DFT results

NaCrP2S7 in C2, No. 5 by DFT-PBE -> largest local spin magnetic moment μ_spin 2.799 μ_B
Na2MnSi2O6 in Fdd2, No. 43 by DFT (r2SCAN) -> largest local spin magnetic moment μ_spin 4.480 μ_B
VCuBr2F in P2/m, at 5 GPa by PBEsol+U -> largest local spin magnetic moment μ_spin 2.673 μ_B
KFeSe2 in C2/c, No. 15 by r2SCAN+rVV10 -> largest local spin magnetic moment μ_spin 3.333 μ_B; vs experiment: ordered moment 3 μB (for Fe, moment perpendicular to chain)
CdMnSeTe in Cm, No. 8, +1.5% [100] uniaxial strain, lateral dimensions fixed by hybrid DFT (HSE06) -> largest local spin magnetic moment μ_spin 4.304 μ_B
FePO3 in R3m, No. 160 by LAK -> largest local spin magnetic moment μ_spin 4.063 μ_B
cubic CaVO3, 3 GPa by DFT (LDA) (remark: doubtful) -> largest local spin magnetic moment μ_spin 0.213 μ_B
beta-Mn2V2O7 in C2/m, No. 12 by DFT-PBE -> largest local spin magnetic moment μ_spin 4.233 μ_B; vs experiment: Mn2V2O7 (alpha, triclinic, P-1): ordered moment 5.19 μB (single crystal, for Mn, 4 K, single-crystal neutron diffraction refinement)
Li6FeCl8 in Fm-3m by DFT-PBE -> largest local spin magnetic moment μ_spin 3.508 μ_B
AgMnCrF6 in P321, No. 150 by PBE+U -> largest local spin magnetic moment μ_spin 4.670 μ_B
Co5ZnO8 in F-43m, No. 216 by DFT (r2SCAN) -> largest local spin magnetic moment μ_spin 2.570 μ_B
Ba3MnVO7 in I4mm, No. 107 by PBE+U -> largest local spin magnetic moment μ_spin 3.630 μ_B
ScRuNi2O6 in R3, on the lattice of ScRuFe2O6 by DFT-PBEsol -> largest local spin magnetic moment μ_spin 1.396 μ_B
Fe2IrPd in P4/mmm, No. 123, (001) in-plane biaxial strain of +1.6%, no out-of-plane cell relaxation by DFT-PBE -> largest local spin magnetic moment μ_spin 2.946 μ_B, mean in-plane normal stress in the tension-positive convention 6.061 GPa
spinel Sc2MnS4 by DFT-PBE -> largest local spin magnetic moment μ_spin 4.064 μ_B; vs experiment: ordered moment 5.27 μB (cubic spinel, single crystal, for Mn, 1.38 K, single-crystal neutron diffraction refinement)
KAgV2O6 in C2/c, No. 15 by PBE+U -> largest local spin magnetic moment μ_spin 0.000 μ_B